Formula	Space group	Functional	Result	experiment
Os2ReS4Cl3	Cm	DFT (PBE)	cell volume per atom 32.3 Å³ per atom	-
cubic ordered TlI0.5Br0.5	Fm-3m, cubic	r²SCAN+rVV10	mass density 7.57 g/cm³; ΔE vs. competing phases 16 meV per atom; cohesive energy 2.73 eV/atom	-
hexagonal Hg2NBr	-	r²SCAN+D4	cell volume per atom 26.4 Å³ per atom	-
KVMoCl6	P3	r²SCAN+U+rVV10	mass density 2.64 g/cm³; ΔE vs. competing phases 42 meV per atom	-
orthorhombic GeP	Cmmm, orthorhombic	r²SCAN+D4	magnetization M 0.00 μB per atom	-
hexagonal LuMnGa	P-62m, hexagonal	DFT (r2SCAN)	largest atomic magnetic moment 3.90 μB; magnetization 0.00 T; magnitude of the spin polarisation of the Fermi-level density of states 0.0 %; E(lowest non-FM order) − E(FM) -163 meV per magnetic atom	-
monoclinic Li2Ni3RuO8	Pm, monoclinic	r²SCAN+U	magnetization M 0.00 μB per atom	-
orthorhombic MnThF6	Cmmm, orthorhombic	DFT (r2SCAN)	cell volume per atom 12.0 Å³ per atom	-
LiNi2FeO4	P2/m	r²SCAN+U	largest atomic magnetic moment 3.93 μB; magnetization 0.81 T; E(lowest non-FM order) − E(FM) -97 meV per magnetic atom	-
rhombohedral PbBiSbTe4	R-3m, rhombohedral	HSE06 with spin-orbit coupling	theoretical band gap 0.17 eV	-
tetragonal Tl2AgSbSe4	I-42m, tetragonal	r²SCAN+rVV10	ΔE vs. competing phases 23 meV per atom	-
orthorhombic Lu2Cd2O5	Cmcm, orthorhombic	hybrid DFT (HSE06)	theoretical smallest valence-to-conduction band separation at the same k-point 3.35 eV; mass density 9.05 g/cm³	-
monoclinic PdTa2S6	C2/m, monoclinic	DFT (PBE)	mass density 5.23 g/cm³; ΔE vs. competing phases -26 meV per atom; cohesive energy 5.12 eV/atom; density of states at the Fermi level 0.13 per eV per atom	-
orthorhombic RbAuTe	Cmcm, orthorhombic	HSEsol	cell volume per atom 37.8 Å³ per atom	RbAuTe (P63/mmc): volume 32.81 Å³/atom (diffraction)
CuSi4P3	Amm2	DFT (r2SCAN)	mass density 3.03 g/cm³; cohesive energy 4.28 eV/atom; density of states at the Fermi level 0.054 per eV per atom	-
hexagonal ThAuSi	P-6m2, hexagonal	DFT (PBEsol)	logarithmic average phonon frequency ω_log 7.8 meV; intrinsic London penetration depth 83 nm; ξ0 (clean limit) 22 nm; superconducting gap anisotropy on the Fermi surface 22 %; λ × mean-squared phonon energy 187 meV²	-